Calculated properties

r2SCAN+rVV10 gives hexagonal ThAu$_{2}$ in No. 191 a net spin moment of 0.00 μB per atom.

r2SCAN meta-GGA predicts that monoclinic Ti$_{3}$SnO$_{8}$ in No. 3 (remark: without LO-TO splitting) has a highest-frequency Γ mode without LO–TO splitting of 805 1/cm.

GGA-PBEsol predicts that the (001) surface of tetragonal Zr$_{3}$P in No. 86 has a workfunction of 3.82 eV.

r2SCAN meta-GGA predicts that orthorhombic Zr$_{4}$BN in No. 74 has a D$_{calc}$ of 6.12 g/cc, a decomposition energy ΔE$_{d}$ (compound minus competing phases) of 51 meV atom⁻¹, a cohesive energy E$_{c}$ of 6.53 eV atom⁻¹ and a N(E$_{F}$) of 0.34 per eV per atom.

r2SCAN meta-GGA predicts that tetragonal Er$_{2}$FeGa$_{8}$ in No. 123 (remark: 4f moments left out) has a net spin moment of 0.00 μB per atom.

r2SCAN+rVV10 gives the (001) surface of tetragonal AgHg$_{2}$GaS$_{4}$ in No. 121 a γ$_{surf}$ of 0.31 J/m2.

r2SCAN+rVV10 gives monoclinic Gd$_{2}$HgO$_{4}$ in No. 12 a volume of 15.3 Å^3/atom.

r2SCAN meta-GGA gives the (20-1) surface of Ti4NbTe8 in C2/m (slab: large) a chlorine adsorption energy calculated with the r²SCAN functional of -2.15 eV.

r2SCAN meta-GGA predicts that the (010) surface of orthorhombic BaGa$_{2}$O$_{4}$ in No. 59 has a γ$_{surf}$ of 1.02 J/m2.

the study of adsorption in HSE06+D4 (starting from r2SCAN's structures) gives the (100) surface of tetragonal zircon BiVO4 in I41/amd a HSE06-D4 adsorption energy of OH of 2.46 eV.

r2SCAN meta-GGA gives orthorhombic BaPdP$_{2}$O$_{7}$ in No. 62 a D$_{calc}$ of 4.32 g/cc, a decomposition energy ΔE$_{d}$ (compound minus competing phases) of -23 meV atom⁻¹ and a cohesive energy E$_{c}$ of 5.35 eV atom⁻¹.

r2SCAN meta-GGA predicts that double perovskite Ca$_{3}$WO$_{6}$ has a volume of 12.8 Å^3/atom. In the lab, it shows a volume of 12.91 Å³/atom (diffraction).

r2SCAN meta-GGA predicts that BaCaGa4O8 in Imm2 has an ε$_{elec}$ from r2SCAN of 3.33.

r2SCAN+rVV10 gives monoclinic HgAu$_{2}$SnTe$_{3}$S in No. 8 a net spin moment of 0.00 μB per atom.

r2SCAN meta-GGA gives La4YIrSb2 in Pnma (no spin) a formation enthalpy of -1.07 eV atom⁻¹.

r2SCAN meta-GGA gives the (101) surface of tetragonal PdBe$_{3}$ in No. 139 a γ$_{surf}$ of 2.03 J/m2.

r2SCAN+rVV10 predicts that CrB-type LaGa in No. 63 has a formation enthalpy of -0.69 eV atom⁻¹.

RPBE gives the (10-10) surface of hexagonal Mn3Sn in P63/mmc an adsorption energy of atomic nitrogen at the GGA-RPBE level of -1.21 eV.

the study of adsorption in HSE06 (starting from r2SCAN's structures) gives the (111) surface of tetragonal NiRhAs in No. 129 an E$_{ad}$ of O using HSE06 of 1.06 eV, an E$_{ad}$ of N using HSE06 of 0.69 eV and a difference in adsorption energies (N minus O) at the HSE06 level of -0.374 eV.

r2SCAN meta-GGA gives a neutral calcium vacancy in tetragonal CaPd$_{2}$As$_{2}$ in No. 139 (Ca-rich conditions) an E$_{form}$ of 3.41 eV.

r2SCAN meta-GGA gives tetragonal Y$_{2}$RuAg in No. 123 a D$_{calc}$ of 7.38 g/cc, a decomposition energy ΔE$_{d}$ (compound minus competing phases) of -34 meV atom⁻¹, a cohesive energy E$_{c}$ of 4.75 eV atom⁻¹ and a N(E$_{F}$) of 0.53 per eV per atom.

r2SCAN meta-GGA gives triclinic Bi$_{4}$Ru$_{6}$O$_{19}$ in No. 1 a D$_{calc}$ of 8.00 g/cc, a decomposition energy ΔE$_{d}$ (compound minus competing phases) of 77 meV atom⁻¹ and a cohesive energy E$_{c}$ of 4.62 eV atom⁻¹.

r2SCAN meta-GGA predicts that MoRu6Ga5 in Cmmm has a volume of 13.7 Å^3/atom.

HSE06 hybrid DFT gives triclinic La$_{8}$OsV$_{7}$O$_{32}$ in No. 1 a volume of 14.0 Å^3/atom.